Computed values

Task: estimate the BLYP result for P-phase NaNbO3 (Pbcm).
Answer: volume 12.6 A^3/atom
Experiment gives it a volume of 11.89 Å³/atom (diffraction).

Task: estimate the BLYP result for cryolite (AlNa3F6).
Answer: ε_s 7.7
In experiments on it, the static permittivity is 8.13 (cryolite).

Task: estimate the BLYP result for cubic BaZrO3 (Pm-3m).
Answer: ΔH_f -3.42 eV/atom
In experiments on it, the formation enthalpy is -1779.5 kJ/mol (298 K).

Task: estimate the DFT-LDA result for eta-Sn4Au (Ccce).
Answer: volume 24.2 A^3/atom
In experiments on Sn4Au (Aea2), the volume is 24.84 Å³/atom (diffraction).